DFT results

Na3MnSiO4(BO3) (P2_1/m, #11) was studied in r2SCAN+U, where its volume equals 11 Å³/atom. Within r2SCAN meta-GGA, Eu2MgNpO6 (P-1) is found to have a volume of 14 Å³/atom. Sc6BiSb3As2 (C2/m, #12) was studied in r2SCAN meta-GGA, where its volume equals 24 Å³/atom. Within r2SCAN meta-GGA, Zr6WIr5 (Immm) is found to have a volume of 18 Å³/atom. Within r2SCAN meta-GGA, Hf6Sn2As (P-62m) is found to have a volume of 21 Å³/atom. Within r2SCAN meta-GGA, K8Na3Tl13 (R-3m, #166) is found to have a volume of 35 Å³/atom. Within r2SCAN+U, ZnVP2O7 (P-1) is found to have a volume of 11 Å³/atom. Within r2SCAN meta-GGA, VAuGa (P2_1/m, #11) is found to have a volume of 16 Å³/atom. In experiments on ZnF2 (P42/mnm), the volume is 11.55 Å³/atom (diffraction). Within r2SCAN+rVV10, ZnF2 (Cmce) is found to have a volume of 12 Å³/atom. Na4AlV3O8 (C2/m, #12) was studied in r2SCAN+U, where its volume equals 10 Å³/atom. Within r2SCAN meta-GGA, CeTh2PuS4 (P2/m, #10) is found to have a volume of 23 Å³/atom. MgTa5Ru6 (Immm, #71) was studied in r2SCAN meta-GGA, where its volume equals 15 Å³/atom. Within r2SCAN+rVV10, CsKInCl3 (C2/m, #12) is found to have a volume of 34 Å³/atom. Within r2SCAN meta-GGA, Th2Tl (I4/mcm) is found to have a volume of 31 Å³/atom. FeNi12Pt3 (P4/mmm, #123) was studied in r2SCAN meta-GGA, where its volume equals 12 Å³/atom. Within r2SCAN meta-GGA, Zr5MnSb2 (I4/mcm, #140) is found to have a volume of 22 Å³/atom. CsEuAg2Te4 (P4mm, #99) was studied in r2SCAN+rVV10, where its volume equals 31 Å³/atom. Na3InPa2Te6 (C2/m, #12) was studied in r2SCAN+rVV10, where its volume equals 33 Å³/atom. In experiments on Ba3Al2Si2 (Immm), the volume is 29.86 Å³/atom (diffraction). Ba3Al2Si2 (Immm, #71) was studied in r2SCAN meta-GGA, where its volume equals 32 Å³/atom. LuPt2Si (Pnma, #62) was studied in r2SCAN meta-GGA, where its volume equals 17 Å³/atom. Ag4Au3In2 (C2/m, #12) was studied in r2SCAN meta-GGA, where its volume equals 18 Å³/atom. Within r2SCAN meta-GGA, Ta6RhPt (Pm-3) is found to have a volume of 17 Å³/atom. Within r2SCAN meta-GGA, ScPdZn2 (Cmcm, #63) is found to have a volume of 17 Å³/atom. Within r2SCAN meta-GGA, BaRh2BiSb (P21/m) is found to have a volume of 24 Å³/atom.